Simulation summary

Crystal  Symmetry  Case  observed  Theory  Remark  Result
HfZrSn2Se8  P-1  -  -  rVV10  -  enthalpy of formation -0.75 eV per atom
Cs2TiF4Cl2  C2/m, #12  3 GPa  -  LDA  -  lowest optical phonon frequency at Γ (imaginary shown as negative) 52.60 cm-1
V2W3C2N3  P-6m2  -  -  SCAN  -  average volume per atom 9.7 A^3/atom
pseudocubic Si3P4  P-43m, #215  +1.5% isotropic strain within the (110) plane  -  PBEsol on HSE06 bands + spin-orbit coupling  -  mobility of electrons along the normal to the strained plane at T = 300 K 192.8 cm2/V·s; hole mobility μ_h at 300 K (averaged over directions) 271.2 cm2/V·s; mean μ_p within the strained plane at T = 300 K 142.6 cm2/V·s; mobility of holes along the normal to the strained plane at T = 300 K 528.5 cm2/V·s
LaHBrI  R3m, #160  0.5 GPa  -  HSE06+D3  -  ΔV/V_0 -3.081 %
Mn2CoSn3  Cmmm, #65  -  -  PBEsol+SOC  doubtful: the result may owe much to the strain of another method's geometry  net spin moment 0.95 μ_B/atom
ordered PbSnSeS0.5Te0.5  Cm, #8  -  -  HSE06  -  density 6.896 g/cm3; average distance from each atom to its closest neighbor 2.901 Å; lattice parameter a 14.43 Å; unit-cell edge length b 4.324 Å; unit cell dimension c 7.615 Å; lattice angle β of the conventional cell 100.7 °
KRbLi2ZrTe4  P2, #3  -  -  PBEsol  -  incompressibility 14 GPa
PtPb2  Fm-3m, #225  -  -  HSE06  without LO-TO splitting  highest phonon wavenumber at q = 0 (without LO–TO splitting) 102 cm-1
Mg2ZrIn  P4/mmm  -  -  r2SCAN  -  density 4.935 g/cm3; average distance from each atom to its closest neighbor 3.078 Å; lattice parameter a 4.353 Å; unit cell dimension c 4.521 Å; mean bond length between the Zr site and its 12 nearest neighbours 3.118 Å
MgLuNS  P4/mmm, #123  -  -  PET-OMat-S+D3(BJ) (machine-learned potential)  -  average volume per atom 15.2 A^3/atom
HfNbN2  Pmm2  -  -  r2SCAN+SOC  -  average volume per atom 11.3 A^3/atom
AgCuGa4  P4/mmm, #123  -  -  PBEsol  -  density of states within about 0.2 eV of the Fermi energy 0.294 states/eV per atom
BaPtTe  P63/mmc  -  -  PET-OMAD-S (machine-learned potential)  -  lowest optical phonon frequency at Γ (imaginary shown as negative) 46.41 cm-1
Yb4Ag3PtSb4  P-43m, #215  -  -  r2SCAN  -  average volume per atom 25.1 A^3/atom
Ba3Ca3Bi2SbH3  R32, #155  4 GPa  -  PBEsol  -  average volume per atom 25.3 A^3/atom
Al4NAs2Bi  I-4, #82  -  -  LDA  doubtful: it includes the strain energy of another functional's geometry  enthalpy of formation -0.42 eV per atom
Ba2IrZnO6  Fm-3m, #225  -  -  HSE06  not the ground state  largest local magnetic moment (spin contribution) 1.403 μB
CdSiN2  I-42d  -  -  r2SCAN  -  lattice parameter a 4.812 Å; unit cell dimension c 8.165 Å; density 5.920 g/cm3; average distance from each atom to its closest neighbor 1.882 Å
PdAl  P213, #198  -  -  r2SCAN  without LO-TO splitting  highest phonon wavenumber at q = 0 (without LO–TO splitting) 339 cm-1
HgInBr  F-43m, #216  -  -  B1WC  -  computed min. direct gap 2.820 eV
ordered Al1.5Ga0.5CO  Fmm2, #42  ε = +1.6% along [010], all other strain components zero  -  r2SCAN  without LO-TO splitting  highest phonon wavenumber at q = 0 (without LO–TO splitting) 820 cm-1
PtS  P42/mmc  -1.5% uniaxial strain along [100]  -  BEEF-vdW  -  lowest optical phonon frequency at Γ (imaginary shown as negative) 100.4 cm-1
LaAuO2  R-3m, #166  12 GPa  -  PBEsol  -  lowest optical phonon frequency at Γ (imaginary shown as negative) 81.14 cm-1; direction-averaged optical dielectric constant 5.642; long-wavelength index of refraction (isotropic average) 2.375; optical anisotropy Δn (n_e − n_o) -0.107
LaScCS  R3m, #160  -  -  HSE06  -  computed band gap E_g 0.84 eV
InBAl2Sb4  I-4, #82  -  -  PBEsol  without LO-TO splitting  highest phonon wavenumber at q = 0 (without LO–TO splitting) 512 cm-1
Ca2BiSbO6  R-3, #148  -  -  SCAN+rVV10  -  computed band gap E_g 3.02 eV
Zr4Cu3In  P4/mmm  -  -  r2SCAN  -  average volume per atom 18.3 A^3/atom
HfW2C2  Immm, #71  -  -  r2SCAN  -  enthalpy of formation -0.34 eV per atom
GaGeTe  C2/m, #12  uniaxial strain ∥ [100]: +2.25%  unstrained GaGeTe (alpha, trigonal layered, R-3m): highest zone-centre phonon 296 cm⁻¹ (300 K, Raman scattering)  BEEF-vdW  doubtful: differences from other cells or methods may come from unequal k-meshes, smearings or other settings; without LO-TO splitting  highest phonon wavenumber at q = 0 (without LO–TO splitting) 272 cm-1
ordered Hf0.5Ti0.5Au  P4mm, #99  -  -  MACE-MPA-0 (machine-learned potential)  -  Voigt–Reuss–Hill shear modulus 69.59 GPa; E_Hill 183.4 GPa; elastic stiffness coefficient c11 225.6 GPa; elastic stiffness coefficient c12 148.6 GPa; elastic stiffness coefficient c13 135.3 GPa; elastic stiffness coefficient c33 221.4 GPa
Zr2Sn3S10  P-3m1, #164  -  -  LDA  -  lowest optical phonon frequency at Γ (imaginary shown as negative) 18.06 cm-1